Computed values

| crystal | symmetry | case | experimental value | theory | remark | net moment [μB/atom] |
|---|---|---|---|---|---|---|
| HfPdFeGa | I-4m2, No. 119 | +2.4% [001]/[110] shear strain | - | MGGAC | - | 0.00 |
| L12 FePt3 | Pm-3m | +1.6% uniaxial strain along [111] | unstrained Fe0.25Pt0.75 (alloy, Fm-3m): saturation moment per atom 0.94 μB (4.2 K, magnetization) | PBEsol+SOC | not the ground state | 1.06 |
| Na6CrS4 | P63mc, No. 186 | AFM, alternating (0001) planes | - | hybrid DFT (HSE06) | - | 0.00 |
| Sr3Fe2SnO9 | P-3m1 | - | - | DFT (r2SCAN) | - | 0.53 |
| Ti5Pb4 | I4/mmm, No. 139 | - | - | BEEF-vdW | - | 0.08 |
| Co5Mn2 | C2/m | on the lattice of Co5Pd2 | - | DFT-PBEsol | doubtful | 1.77 |
| Mn5B2 | C2/c, No. 15 | - | - | HSE12s | - | 2.83 |
| SrMnP | P4/nmm | at 4.5 GPa | - | DFT (r2SCAN) | - | 0.65 |
| TiNi7 | P-6m2 | - | - | AM05 | - | 0.13 |
| Fe7Sn7F34 | C2/m, No. 12 | - | - | LDA+U | not the ground state | 0.71 |
| BaMo2O4 | Imma, No. 74 | - | - | DFT-PBEsol | - | 0.00 |
| FeAl5 | P-62m, No. 189 | - | - | SCAN+rVV10 | - | 0.14 |